DFT (r2SCAN) gives Mo4AlC3 (space group P63/mmc) (-1.5% uniaxial strain along [11-20]) an electronic DOS in a window of about ±0.4 eV centered on the Fermi energy of 0.631 states/eV per atom, a strain energy of 2.513 meV/atom and a σ (uniaxial, tension positive) of -4.487 GPa. PET-OMat-S (machine-learned potential) predicts that Ni2NdSi2 (space group No. 139) has an enthalpy of formation of -0.81 eV atom⁻¹. RPBE predicts that Mg2SiO4 (magnesium orthosilicate) (space group No. 186) (remark: doubtful: it includes the strain energy of another functional's geometry) has an energy relative to the I4/mmm phase of 33.63 meV/atom. DFT-PBEsol predicts that MoTa5C3N3 (space group No. 156) (uniaxial strain ∥ [11-20]: +1%) has an electronic DOS in a window of about ±0.4 eV centered on the Fermi energy of 0.352 states/eV per atom, a strain energy of 1.695 meV/atom and a σ (uniaxial, tension positive) of 5.478 GPa. PET-MAD-S 1.6+D3(BJ) (machine-learned potential) gives InBi3S3Se3 (space group No. 160) ((001) plane strained biaxially by +1%) a strain energy of 1.472 meV/atom and a mean biaxial stress (tension positive) of 0.886 GPa. PBE+U predicts that Al2Zn2NiGd (space group No. 63) has a net magnetic moment μ of 1.20 μB/atom. PET-OMat-S (machine-learned potential) predicts that ordered Mg0.25Cd0.5Zn0.25Se (space group No. 1) has a volume of 27.5 Å3/atom. rev-vdW-DF2 predicts that ordered ZrS0.5Se1.5 (space group No. 156) (remark: doubtful: the gap is so narrow that the bands may be inverted) has a m_e* of 0.47 m_e. DFT-PBEsol predicts that Co (cobalt) (space group No. 225) has an elastic constant C44 of 167.8 GPa, a highest spin moment of any atom of 1.585 μB, an isotropic aggregate V_S of 3.537 km/s and a Debye characteristic temperature from elastic data of 539.1 K. When Co (Fm-3m) is measured, the C44 is 92 GPa (298 K) and the Debye temperature is 410 K (cubic). When Co (P63/mmc) is measured, the transverse speed of sound is 3.1 km/s (293 K). When Co (cubic close-packed (fcc), nanocrystalline, Fm-3m) is measured, the ordered moment is 1.8 μB (film, 21.6 nm, for Co, 300 K, SQUID magnetometry). hybrid DFT (HSE06) gives a sheet of HfSSe (remark: doubtful) an electron affinity χ of 4.74 eV. DFT-PBE gives ordered Cd0.5Zn0.5Se0.5Te0.5 (space group No. 6) an energy relative to the Pmm2 ordering of 4.488 meV/atom. DFT-PBE predicts that GaAu2Sb (space group No. 31) has an electronic DOS in a window of about ±0.2 eV centered on the Fermi energy of 0.383 states/eV per atom. r2SCAN+rVV10 gives Sc3GaN4 (space group Pmmm) (on the lattice of Sc3InN4) a Hill-averaged shear modulus G_H of 115.0 GPa, a polycrystalline Young's modulus (Hill) of 279.1 GPa, a ν_H of 0.214, a longitudinal sound speed in the polycrystalline material of 8.241 km/s and an isotropic aggregate V_S of 4.971 km/s. DFT-PBE predicts that zinc-blende GaAs (space group F-43m) (+6.75% shear strain between [110] and [001]) (remark: without LO-TO splitting) has a highest phonon wavenumber at q = 0 (without LO–TO splitting) of 261 cm-1. Experiment gives unstrained GaAs (F-43m) a highest zone-centre phonon of 269.1 cm⁻¹ (polycrystal, 295 K, micro-Raman). DFT (r2SCAN) predicts that a sheet of CoCl2 (+2% uniaxial strain in its plane, at right angles to a shortest lattice vector) has an IP of 7.01 eV. MACE-MPA-0 (machine-learned potential) predicts that tetragonal bismuth oxychloride (remark: doubtful: it relaxed to a cell whose proportions differ from the given one's by over 8%) has a volume of 20.3 Å3/atom. Experimentally, it has a volume of 18.52 Å³/atom (diffraction). DFT (r2SCAN) gives GaCuSiO4 (space group No. 9) ((001) plane strained biaxially by -0.5%) a calculated minimum direct band gap of 1.266 eV. PET-OMat-S+D3(BJ) (machine-learned potential) predicts that ordered MoSe1.25Te0.75 (space group No. 156) (remark: without LO-TO splitting) has a highest phonon wavenumber at q = 0 (without LO–TO splitting) of 339 cm-1. PBE+D3(BJ) predicts that ordered SnS1.5Se0.5 (space group No. 44) ((001) plane strained biaxially by +0.75%) has a strain energy of 0.574 meV/atom and a mean biaxial stress (tension positive) of 0.496 GPa. DFT (LDA) predicts that ordered Cd0.5Hg0.5Te (space group No. 123) (uniaxial strain ∥ [001]: +0.75%) has a volume of 26.5 Å3/atom. HSEsol gives an atomically thin sheet of SnSe (tin selenide) an electron affinity χ of 3.38 eV. HSE06@PBE predicts that SnSi5C6 (space group No. 156) has a calculated energy band gap of 1.79 eV. DFT (LDA) gives HgZnS2 (space group R3m) a volume of 21.6 Å3/atom. RPBE gives Ga2SrLi2 (space group No. 139) an enthalpy of formation of -0.28 eV atom⁻¹. DFT-PBEsol gives WSeO6 (space group No. 191) (remark: doubtful: it includes the strain energy of another functional's geometry) an enthalpy of formation of -1.11 eV atom⁻¹. DFT-PBEsol gives PbIn (space group No. 221) an electronic DOS in a window of about ±0.2 eV centered on the Fermi energy of 0.503 states/eV per atom and an average v_F of 13.00 10⁵ m/s. DFT (r2SCAN) predicts that MoSeTe (space group No. 187) ((0001) plane strained biaxially by -2%) has a calculated minimum direct band gap of 0.802 eV. DFT-PBE predicts that SbS2 (space group No. 15) has a volume of 25.4 Å3/atom. DFT-PBEsol predicts that B2 RuTi (space group No. 221) ((111) plane strained biaxially by +3.6%) (remark: without LO-TO splitting) has a highest phonon wavenumber at q = 0 (without LO–TO splitting) of 235 cm-1. PET-OMat-S (machine-learned potential) predicts that MnTaNbO6 (space group P42nm) has a volume of 12.3 Å3/atom. DFT (r2SCAN) predicts that 3C-silver has a volume of 17.3 Å3/atom. Experimentally, Ag (Fm-3m) has a volume of 17.06 Å³/atom (diffraction). DFT-PBEsol predicts that Cd4HgTe5 (space group Imm2) (+0.5% uniaxial strain along [100]) has a m_e* of 0.03 m_e.